First-principles data

[SevenNet-l3i5 (machine-learned potential)] FeNi2 in I4/mmm, #139 (remark: without LO-TO splitting): top zone-centre optical mode = 301 cm⁻¹
[PBEsol] PbBi2Te4, freestanding sheet (remark: without LO-TO splitting): top zone-centre optical mode = 144 cm⁻¹
[PBE] stishovite (SiO2), at 5 gigapascals (remark: without LO-TO splitting): top zone-centre optical mode = 926 cm⁻¹ [lab value: SiO2 (rutile (stishovite), P42/mnm) at ambient pressure: highest zone-centre phonon 967 cm⁻¹ (Raman scattering)]
[rVV10] B2 AuMn (remark: not the ground state; without LO-TO splitting): top zone-centre optical mode = 162 cm⁻¹
[PBEsol] cubic SrTiO3 in Pm-3m, #221 (remark: without LO-TO splitting): top zone-centre optical mode = 535 cm⁻¹ [lab value: highest zone-centre phonon 546 cm⁻¹ (cubic perovskite, earlier experimental reports)]
[PET-MAD-S 1.6+D3(BJ) (machine-learned potential)] NaLiZrMoO6 in R3, #146 (remark: without LO-TO splitting): top zone-centre optical mode = 884 cm⁻¹
[SevenNet-0 (machine-learned potential)] NbFe2Al in Fm-3m, #225, in the unit cell of VFe2Al (remark: without LO-TO splitting): top zone-centre optical mode = 412 cm⁻¹
[SevenNet-l3i5 (machine-learned potential)] ordered Sn0.5Si0.5O2 in I4_1md, #109 (remark: without LO-TO splitting): top zone-centre optical mode = 839 cm⁻¹
[LDA] CaAl2 in I4/mmm, #139 (remark: without LO-TO splitting): top zone-centre optical mode = 273 cm⁻¹
[PBE+SOC] Sc2Se2Te, freestanding sheet (remark: without LO-TO splitting): top zone-centre optical mode = 264 cm⁻¹
[PET-MAD-S 1.6 (machine-learned potential)] zinc-blende Si0.5Ge0.5, biaxial ε_∥ = +0.75%, (001) plane (remark: without LO-TO splitting): top zone-centre optical mode = 409 cm⁻¹ [lab value: Si0.5Ge0.5 (diamond-type random alloy, Fd-3m): highest zone-centre phonon 490 cm⁻¹ (film, 300 K, Raman scattering)]
[MACE-MPA-0 (machine-learned potential)] PtTe in P4_2/mmc, #131 (remark: without LO-TO splitting): top zone-centre optical mode = 193 cm⁻¹ [lab value: PtTe (R-3m): highest zone-centre phonon 185.1 cm⁻¹ (film, Raman)]
[rigid-ion Morse (force field)] ordered Mg0.6Zn0.4O in R-3m, #166 (remark: without LO-TO splitting): top zone-centre optical mode = 722 cm⁻¹
[PBEsol] WC-type MoN in P-6m2, #187 (remark: without LO-TO splitting): top zone-centre optical mode = 504 cm⁻¹
[MACE-MPA-0+D3(BJ) (machine-learned potential)] CaTaNbO6 in F-43m, #216 (remark: without LO-TO splitting): top zone-centre optical mode = 963 cm⁻¹
[PET-OMat-S (machine-learned potential)] Fe4Co3Ni in I4/mmm (remark: without LO-TO splitting): top zone-centre optical mode = 273 cm⁻¹
[PBEsol] tetragonal WSi2 in I4/mmm, #139 (remark: without LO-TO splitting): top zone-centre optical mode = 451 cm⁻¹ [lab value: WSi2 (I4/mmm): highest zone-centre phonon 450 cm⁻¹ (film, Raman scattering)]
[PBE+D3(BJ)] Hf2ZrSe6 in P-3m1, #164, biaxial ε_∥ = -0.8%, (0001) plane (remark: without LO-TO splitting): top zone-centre optical mode = 266 cm⁻¹
[PET-OMAD-S (machine-learned potential)] ordered InAs0.5P0.5 in P-4m2, #115 (remark: without LO-TO splitting): top zone-centre optical mode = 297 cm⁻¹
[LDA] TaS2, sheet (remark: without LO-TO splitting): top zone-centre optical mode = 379 cm⁻¹
[PBEsol] ordered Sn0.25Ge0.75 in P3m1, #156, [1-100]–[11-20] shear strain: +3% (remark: without LO-TO splitting): top zone-centre optical mode = 269 cm⁻¹
[LDA] PbZnSSe in P3m1, #156, uniaxial strain ∥ [0001]: +1.5% (remark: without LO-TO splitting): top zone-centre optical mode = 297 cm⁻¹
[PBE] GaAlSb2 in P-4m2 (remark: without LO-TO splitting): top zone-centre optical mode = 316 cm⁻¹
[PBEsol] Zr2N2ClBr, sheet (remark: without LO-TO splitting): top zone-centre optical mode = 650 cm⁻¹
[PET-OMat-S+D3(BJ) (machine-learned potential)] Mo3WS8 in Imm2 (remark: without LO-TO splitting): top zone-centre optical mode = 460 cm⁻¹
[EDIP (force field)] Si in Ia-3, #206, biaxial ε_∥ = -2%, (001) plane (remark: without LO-TO splitting): top zone-centre optical mode = 559 cm⁻¹ [lab value: unstrained Si (Fd-3m): highest zone-centre phonon 520.9 cm⁻¹ (Raman)]
[MACE-MPA-0 (machine-learned potential)] HfTa3Nb2N6 in P3m1 (remark: without LO-TO splitting): top zone-centre optical mode = 480 cm⁻¹
[PBEsol] PdCd3 in Pm-3m, +1.5% uniaxial strain along [001] (remark: without LO-TO splitting): top zone-centre optical mode = 160 cm⁻¹
[r2SCAN] PbSi5N8 in R-3m, +1.5% biaxial strain in the (0001) plane (remark: without LO-TO splitting): top zone-centre optical mode = 868 cm⁻¹
[PBE+D3(BJ)+U] RbMg2AsS in I-4m2, #119, in the unit cell of RbCd2AsS (remark: without LO-TO splitting): top zone-centre optical mode = 346 cm⁻¹
[MACE-MPA-0 (machine-learned potential)] TiWCo3Al3 in R-3m, #166 (remark: without LO-TO splitting): top zone-centre optical mode = 394 cm⁻¹
[PBE+D3(BJ)] SrLi in Pm-3m, #221 (remark: without LO-TO splitting): top zone-centre optical mode = 241 cm⁻¹